- rhombohedral GaAlAsSb [#160], +1% biaxial strain in the (10-10) plane: PBE (remark: without LO-TO splitting) highest-frequency Γ mode without LO–TO splitting 310 cm-1
- alpha-MgH2: PBE average volume per atom 10.3 Å³/atom [measured: volume = 10.27 Å³/atom (diffraction)]